{"formula": "SO2", "sg": "P212121", "case": "at 4 gigapascals", "xc": "SCAN+rVV10", "calculated E_g [eV]": 2.4}
{"formula": "Co5Al2In", "sg": "I4/mmm", "xc": "PBEsol", "remark": "doubtful: the cell and its end members may not have kept one structure", "alloy formation enthalpy from the Im-3m parent compounds Co5Al3 and Co5In3 [meV atom⁻¹]": 57.76}
{"formula": "RuSn2", "sg": "I4/mcm", "case": "(100) biaxial strain, ε = +1.6%", "xc": "r2SCAN", "min. optical phonon freq. at Γ (imag. as negative) [cm^-1]": 75.60}
{"formula": "Nb3W2V", "sg": "P4/mmm", "xc": "SevenNet-0 (machine-learned potential)", "min. optical phonon freq. at Γ (imag. as negative) [cm^-1]": 53.92}
{"formula": "Li2TlPO4", "sg": "I-42m", "xc": "mBJ", "average electron effective mass [m₀]": 0.77}
{"formula": "Rh2AlSi2", "sg": "P-3m1", "xc": "PBEsol", "D(E) averaged from about 0.2 eV below to about 0.2 eV above E_F [states/eV per atom]": 0.227, "polycrystalline shear modulus in the Voigt-Reuss-Hill approximation [GPa]": 63.16, "Hill-averaged Young's modulus [GPa]": 169.9, "elastic stiffness constant C11 [GPa]": 263.7, "elastic stiffness constant C12 [GPa]": 105.5, "elastic stiffness constant C13 [GPa]": 143.4}
{"formula": "Sr3Ca3GeO8", "sg": "C2/m", "xc": "PBEsol", "average electron effective mass [m₀]": 0.39}
{"formula": "MgTiTa", "sg": "P4/nmm", "xc": "r2SCAN", "D(E) averaged from about 0.2 eV below to about 0.2 eV above E_F [states/eV per atom]": 0.831, "direction-averaged Drude plasma frequency [eV]": 3.588, "ħω_p,ab [eV]": 3.957, "ħω_p,c [eV]": 2.706, "orientationally averaged ρλ figure of merit [10⁻¹⁶ Ω m²]": 14.09, "ρλ perpendicular to the c-axis [10⁻¹⁶ Ω m²]": 11.73}
{"formula": "Ti5Ge", "sg": "Cmmm", "xc": "PBEsol", "formation energy [eV/atom]": -0.3}
{"formula": "MnCo3Ga2", "sg": "P2/m", "xc": "HSE06", "remark": "doubtful: it relaxed to a cell whose proportions differ from the given one's by over 8%", "calculated E_g [eV]": 0.0}
{"formula": "4H-ZnS", "case": "under uniaxial strain of +0.8% in the [0001] direction", "xc": "PBEsol", "remark": "without LO-TO splitting", "ω_max(Γ) [cm^-1]": 335, "lab value": "unstrained ZnS (F-43m): highest zone-centre phonon = 276.9 cm⁻¹ (inelastic neutron scattering at room temperature)"}
{"formula": "hcp Lu", "case": "(11-20) biaxial strain, ε = +2%", "xc": "PBEsol", "V/N [Å^3/atom]": 28, "lab value": "unstrained Lu (P63/mmc): volume = 29.69 Å³/atom (diffraction)"}
{"formula": "CO2", "sg": "P42/mnm", "case": "at 4 gigapascals", "xc": "r2SCANh", "calculated lowest direct band-gap energy E_dir [eV]": 8.938}
{"formula": "SrAs2", "sg": "P21/m", "xc": "MACE-MPA-0 (machine-learned potential)", "polycrystalline shear modulus in the Voigt-Reuss-Hill approximation [GPa]": 21.78, "Hill-averaged Young's modulus [GPa]": 55.60, "Poisson's ratio (Hill)": 0.277, "polycrystalline longitudinal sound velocity [km/s]": 3.737, "aggregate shear-wave velocity V_S [km/s]": 2.076, "Debye temperature (elastic) [K]": 232.3}
{"formula": "MnHfF6", "sg": "R-3", "xc": "PET-OMat-S (machine-learned potential)", "remark": "without LO-TO splitting", "ω_max(Γ) [cm^-1]": 636}
{"formula": "ZrMo2N3", "sg": "P-6m2", "xc": "PBEsol", "remark": "doubtful", "phonon contribution to the basal-plane electrical resistivity at 300 K [micro-ohm cm]": 46.55, "c-axis ρ_e-ph at 300 K [micro-ohm cm]": 430.3, "λ": 0.864, "electronic MFP λ_e (T = 300 K) [nm]": 2.711}